First-principles data

HSE gives Lu2O7V2 (C2/m) a calculated min. direct gap of 1.43 eV, a density of 6.15 g cm⁻³ and an energy relative to competing phases of 77 meV atom⁻¹.
Experimentally, GaS6Y3 (Cmc21) has a band gap of 2.88 eV (powder, optical absorption edge). HSE predicts that GaS6Y3 (Cmc2_1) has a calculated min. direct gap of 3.11 eV.
r²SCANh predicts that Zr3GeO8 (I-42m) has a calculated min. direct gap of 5.72 eV, a density of 6.02 g cm⁻³ and an energy relative to competing phases of 3 meV atom⁻¹.
HSE gives Co3Cs4F10 (Cmce) a calculated min. direct gap of 4.99 eV, a density of 4.64 g cm⁻³ and an energy relative to competing phases of -4 meV atom⁻¹.
HSE gives zircon-type AsO4Y (I4_1/amd) a calculated min. direct gap of 6.11 eV.
HSE gives MoSeS (P-3m1) a calculated min. direct gap of 1.99 eV.
r²SCAN+U predicts that ZnFeSi2O6 (C2/c) has a calculated min. direct gap of 2.60 eV.
HSE gives F2Ra (Fm-3m) a calculated min. direct gap of 8.16 eV and a calculated Eg^SOC of 7.62 eV.